Calculated properties

1. Sc4LiAg3 (P4/mmm): HSE06 cell volume per atom 20.4 Å3/atom
2. C6Cr3Ti2W (C2/m), uniaxially strained by -4.5% along [010]: BEEF-vdW (remark: doubtful) cell volume per atom 9.3 Å3/atom
3. Si4Ti2VZr (Pmmm): r2SCAN cell volume per atom 14.9 Å3/atom
4. O4SiTi (I41/a): MACE-MPA-0 (machine-learned potential) cell volume per atom 9.1 Å3/atom
5. CaIr2In2 (I4/mmm), +1% uniaxial strain along [001]: SevenNet-0 (machine-learned potential) cell volume per atom 22.2 Å3/atom
6. Fe3Pd2Pt4Ni3 (P2/m): PET-OMat-S (machine-learned potential) cell volume per atom 13.6 Å3/atom
7. CuO (Cmce), Cmc2₁ starting structure: r2SCAN+rVV10 cell volume per atom 9.9 Å3/atom [lab value: CuO (C2/c): volume = 10.13 Å³/atom (diffraction)]
8. O6Pb2TaTi (P4/mmm): SCAN+rVV10 cell volume per atom 12.7 Å3/atom